Simulation summary

compound, space group, case, measured, method, remark, result
SnZnSSe, -, "two-dimensional structure, uniaxially strained in-plane by -1%, normal to a shortest lattice vector", -, DFT (PBEsol), doubtful, valence band maximum below the vacuum level 4.88 eV
Al2BN3, -, "two-dimensional structure, biaxial in-plane strain ε = +2%", -, r2SCAN meta-GGA, without LO-TO splitting, top zone-centre optical mode 1036 cm^-1
LuGa2AlS6, "R3, No. 146", under biaxial strain of +3% in the (0001) plane, -, MACE-MPA-0+D3(BJ) (machine-learned potential), -, volume 19.8 A^3/atom
Nb2O5, "Pmmn, No. 59", -, Nb2O5 (C2/c): volume = 11.91 Å³/atom (diffraction), MACE-MPA-0 (machine-learned potential), -, volume 14.7 A^3/atom
TlPbCl2Br, "Pmma, No. 51", -, -, WC, doubtful: it includes the strain energy of another functional's geometry, formation energy per atom -0.97 eV per atom
MnFePdNi5, "Amm2, No. 38", "-3.6% strain along the [010] axis, no transverse cell relaxation", -, DFT (PBE), -, density of electronic states g(E) within roughly 0.2 eV on either side of the Fermi level 0.708 states/eV per atom; near-EF spin polarization -42.56 %; largest on-site spin moment 3.382 Bohr magnetons; E(ε) − E(0) 12.85 meV/atom; uniaxial normal stress (compression negative) -9.940 GPa
BaSrHf2O6, "Fm-3m, No. 225", under biaxial strain of -3% in the (001) plane, -, DFT (PBEsol), -, E(ε) − E(0) 35.88 meV/atom; ⟨σ∥⟩ (tension positive) -14.23 GPa
LiGaAsCl, "I2_12_12_1, No. 24", -, -, PET-MAD-S 1.6+D3(BJ) (machine-learned potential), without LO-TO splitting, top zone-centre optical mode 347 cm^-1
SnSi6C7, "I-4m2, No. 119", under biaxial strain of +1% in the (001) plane, -, DFT (PBE), -, me* 0.38 mₑ
SnS, "Pnma, No. 62", under biaxial strain of +3% in the (100) plane, -, DFT (PBEsol), -, maximum first-shell bond length around sulfur 2.684 Å; relative change in the (100) interplanar spacing -2.013 %
Ge3S2Se, "P-3m1, No. 164", -, -, PET-OMAD-S (machine-learned potential), -, lowest optical-branch frequency at the BZ center (negative for an imaginary mode) -86.89 cm^-1
CoCu, "P-6m2, No. 187", -, -, DFT (PBE), -, net magnetization 0.78 μB per atom
CaSrTi2O6, P4mm, -1.5% biaxial strain in the (001) plane, -, DFT (PBE), -, E(ε) − E(0) 3.003 meV/atom; ⟨σ∥⟩ (tension positive) -2.199 GPa
V2AsPO8, I-4, -, -, DFT (PBEsol), -, net magnetization 0.33 μB per atom
Pt2Cu3, P63/mmc, -, -, DFT (PBE), -, formation energy per atom 0.30 eV per atom
Sr2HfRuO6, "C2/m, No. 12", under biaxial strain of +1% in the (100) plane, -, DFT (PBEsol), -, net magnetization 0.20 μB per atom